DFT results

* Fe₂AlB₂ MAB phase, shear strain of +5.4% between the [100] and [001] directions: GGA-PBEsol net spin moment 0.47 μ_B/atom; vs expt.: unstrained Fe2AlB2 (orthorhombic Fe2AlB2 type, Cmmm): saturation moment per atom = 0.5 μB (powder, SQUID magnetometry)
* Mo₂WCo₅Ni₄ (space group No. 25), at a pressure of 6 GPa: GGA-PBEsol mean density of states in a window of roughly ±0.4 eV centred on EF 1.098 states/eV per atom